How well do first-principles methods describe PrAlGe (I41md)?

Lattice constant c: calculated: DFT-LDA 14.58 Å | lab: 14.641 Å (diffraction); 14.623 Å (295 K, powder X-ray diffraction)
Volume: calculated: PET-OMat-S (machine-learned potential) 22.85 Å³/atom; MACE-MPA-0 (machine-learned potential) 22.84 Å³/atom; DFT-LDA 20.97 Å³/atom; GGA-PBEsol 21.61 Å³/atom; r²SCAN 22.67 Å³/atom | lab: 22.07 Å³/atom (diffraction)